DFT results

Formula; Space group; System; Functional; Remark; Result; expt.
Co2AgCu2; P3m1, #156; lithium replacing silver (LiAg) (site 2 of 2), dopant: Li, 25%; AM05; -; "density of states within about 0.4 eV of the Fermi level 0.742 states/eV per atom; spin polarisation near the Fermi level -50.70 %; net spin moment of the cell 12.53 μB; largest spin moment on one atom 1.595 μB"; -
Rb3K2CuSb2; R-3m; Ca substituting for Rb (next to 3 Cu, 4 K, 4 Rb and 3 Sb), 1 in 12; DFT (LDA); doubtful; "net spin moment of the cell 0.499 μB; largest spin moment on one atom 0.028 μB"; -
Co2Fe3Ni3; P4mm, #99; -; hybrid DFT (HSE06); -; net magnetic moment 1.89 μB/atom; -
ordered In0.125Ga0.875P; R3m, #160; sulfur replacing phosphorus (SP) (site 3 of 8), site fraction 1/24; hybrid DFT (HSE06); -; substitution energy 0.93 eV; -
Co4Pt; I4/m, #87; (110) face, 8.0 Å thick; PET-OMat-S (machine-learned potential); -; surface energy 2.52 J/m2; -
Mo4Ni3; P6/mmm, #191; -; EAM (force field); -; "elastic constant C44 57.76 GPa; Poisson's ratio (Hill average) 0.292"; -
hcp Ag; P63/mmc; Cu substituting for Ag, 1 in 36; hybrid DFT (HSE06); -; substitution energy 0.30 eV; -
SnGeS2Se2; P2_1/m, #11; free-standing 2D crystal, 4-layer-thick film; r²SCAN+rVV10; doubtful; mean electron effective mass 0.32 m_e; -
ordered Ba2.5Ca0.5Mg2; P4/mmm, #123; (101) face, 12.6 Å thick; hybrid DFT (HSE06); -; work function 2.65 eV; -
PbGeI4; C2/m, #12; free-standing 2D crystal, 1 layer thick; hybrid DFT (HSE06); -; ionization energy 6.61 eV; -
LaYNi4Sn2; P-6m2, #187; (11-20) face, 8.7 Å thick; hybrid DFT (HSE06); -; work function 3.83 eV; -
Ba4SO3; P-43m, #215; -; AM05; -; formation energy -2.39 eV/atom; -
Ta8Ni; I4/mmm, #139; (110) face, 13.5 Å thick; hybrid DFT (HSE06); doubtful: it includes the strain energy of another functional's geometry; surface energy 2.86 J/m2; -
In9Ga2Sn; Pmmm; neutral Ga vacancy, 24-atom cell; HISS; -; density of states within about 0.4 eV of the Fermi level 0.391 states/eV per atom; -
TiCu2Ag2Al; Amm2, #38; -; hybrid DFT (HSE06); -; theoretical band gap 0.00 eV; -
FeNb2O6; C2/m; -; DFT (r2SCAN); -; volume 12.4 Å³/atom; FeNb2O6 (Pbcn): volume 11.47 Å³/atom (diffraction)
Hf2SnS6; P-31m, #162; -; optB88-vdW; -; theoretical smallest direct gap 1.035 eV; -
PdAgF4; P2_1/c, #14; (001) face, 5.6 Å thick; r²SCAN+SOC; doubtful: a missing or small moment may come from starting with too little spin, or none; density of states within about 0.2 eV of the Fermi level 0.892 states/eV per atom; -
Zr3Te2Se; Cmcm, #63; -; DFT (r2SCAN); -; "transverse speed of sound in a polycrystal 2.853 km/s; elastic Debye temperature 332.3 K"; -
Na2H6PtO6; P-3; sheet, 1 layer; TASK; -; theoretical smallest direct gap 3.967 eV; -
NbPdSi; Pnma; (010) surface, 9.4 Å film; PET-OMAD-S (machine-learned potential); -; surface energy 2.45 J/m2; -
YZrN2; P4/mmm, #123; (110) face, 9.4 Å thick; hybrid DFT (HSE06); doubtful; work function 1.60 eV; -
Sr2Pt3AgGe4; C222; In substituting for Ge (site 3 of 3), 1 in 12; r²SCAN+SOC; -; density of states within about 0.4 eV of the Fermi level 0.418 states/eV per atom; -
Ti3TaAl2C2; P3m1; Nb substituting for Ti (site 2 of 3), 1 in 12; DFT (r2SCAN); -; "lattice constant a 3.058 Å; lattice constant c 13.79 Å; mean distance from the doped site to its 3 nearest neighbours 2.145 Å; change in volume per atom 0.274 %"; -
B1 ScN; -; rhenium replacing scandium (ReSc), dopant: Re, 3.7%; DFT (r2SCAN); doubtful: the cells may be in different spin or electronic states, so their differences needn't come from the stated change; density of states within about 0.4 eV of the Fermi level 0.122 states/eV per atom; -
BaYb2NiO5; Immm, #71; (100) face, 3.7 Å thick; optPBE-vdW; 4f moments left out; net magnetic moment 0.22 μB/atom; -
ordered ScIn0.8Ga0.2; P4/mmm, #123; (101) face, 9.4 Å thick; HSEsol; doubtful; density of states within about 0.2 eV of the Fermi level 0.537 states/eV per atom; -
Ga3Al2N2Sb3; Cm, #8; -; hybrid DFT (HSE06); doubtful: it includes the strain energy of another functional's geometry; formation energy -0.05 eV/atom; -
ordered In2S1.5Se1.5; Pm, #6; free-standing 2D crystal, 2-layer-thick film; HSE06+D3(BJ); doubtful: the gap is so narrow that the bands may be crossed or inverted; theoretical smallest direct gap 0.138 eV; -
In6GaSn2; C2/m, #12; -; SCAN+rVV10; -; density of states within about 0.4 eV of the Fermi level 0.431 states/eV per atom; -
hexagonal CrSi2; -; cadmium replacing silicon (CdSi), dopant: Cd, 4.17%; PBEsol+DMFT; -; "largest lasting moment of a d shell in the paramagnet 0.332 μB; largest instantaneous moment of a d shell 1.891 μB"; -
NaCoF3; Pnma, #62; (001) face, 10.7 Å thick; DFT (r2SCAN); not the ground state; surface energy 0.62 J/m2; -